DFT results

CaNi4O8 (space group R-3m), +1% biaxial strain in the (0001) plane by optB86b-vdW+U -> largest spin moment on one atom 1.783 μB
CuPt-ordered AlGaAs2, (0001)-plane biaxial strain: -1.5% by r2SCAN -> energy relative to the unstrained cell 5.803 meV/atom, mean in-plane stress, positive in tension -2.725 GPa
BiNbO4 (space group C2/c), +2% biaxial strain in the (001) plane by HSE06 -> volume 13 Å³ per atom [measured: unstrained BiNbO4 (P-1): volume 13.55 Å³/atom (diffraction)]
CrW2S4Se2 (space group P3m1, No. 156) by HSE12 -> calculated smallest direct gap 1.333 eV
ZnAgAu2 (space group P4/mmm, No. 123), pressurized to 16 GPa by HISS (remark: without LO-TO splitting) -> top optical phonon 213 cm⁻¹
Hf2Ge (space group I4/mcm, No. 140) by HSE06 -> calculated band gap 0.0 eV [measured: band gap 0 eV (metallic, no gap)]
YLaLi2Te4 (space group P2/m, No. 10) by r2SCAN -> energy of formation -1.6 eV per atom
C40 TaSi2 by PBEsol -> volume 14 Å³ per atom [measured: volume 14.47 Å³/atom (diffraction)]
alpha-V2O5 by GW (G0W0 from r2SCAN) -> calculated band gap 3.5 eV [measured: optical gap 2.38 eV (orthorhombic layered (Pmmn), optical reflectance)]
Mo5Nb2W (space group I4/mmm, No. 139) by AM05 -> density of states within about 0.2 eV of the Fermi level 0.479 states/eV per atom
RbLi2YCl6 (space group R-3) by SCAN -> calculated band gap 5.8 eV
Cd5MgS6 (space group Cm, No. 8), (010)-plane biaxial strain: -1.2% by BEEF-vdW -> volume 26 Å³ per atom